DFT results

Y2MnPt3Si4 in #115 by r2SCAN meta-GGA → unit cell dimension a 4.105 Å, unit cell dimension c 9.884 Å
LaSc2In3 in #123 by r2SCAN meta-GGA → unit cell dimension a 3.655 Å, unit cell dimension c 11.24 Å, volumetric mass density 6.341 g/cc, ⟨dNN⟩ 3.142 Å, shortest interatomic distance d_min 3.086 Å
B20 NiSi in P213, V substituting for Ni, 1 in 16 by r2SCAN meta-GGA → unit cell dimension a 4.477 Å, average distance from the impurity site to the 7 nearest atoms 2.408 Å, relative change in mean atomic volume 0.876 %
L12 titanium trialuminide, Si_Al defect, site fraction 1/48 by r2SCAN meta-GGA → unit cell dimension a 3.952 Å, average distance from the impurity site to the 12 nearest atoms 2.773 Å, relative change in mean atomic volume -0.298 %
LaCo in P63/mmc, Ru substituting for Co, 1 in 16 by DFT (PBEsol) → unit cell dimension a 4.678 Å, unit cell dimension c 4.588 Å, average distance from the impurity site to the 2 nearest atoms 2.356 Å, relative change in mean atomic volume 0.901 %
Hf2TiS2Se4, As substituting for S in a sheet, 1 in 6 by r2SCAN meta-GGA → unit cell dimension a 3.663 Å, unit-cell parameter b 18.97 Å, vertical distance between the top and bottom atoms 3.230 Å, average distance from the impurity site to the 3 nearest atoms 2.657 Å, ΔA_atom/A_atom -0.678 %
Cu2Al3 in #164, Hf_Cu defect, site fraction 1/12 by r2SCAN meta-GGA → unit cell dimension a 4.181 Å, unit cell dimension c 5.052 Å, average distance from the impurity site to the 11 nearest atoms 2.707 Å, relative change in mean atomic volume 5.160 %
Pd3TlH in #221 by r2SCAN meta-GGA → unit cell dimension a 4.097 Å; vs experimental value: a = 4.063 Å (X-ray and neutron powder diffraction)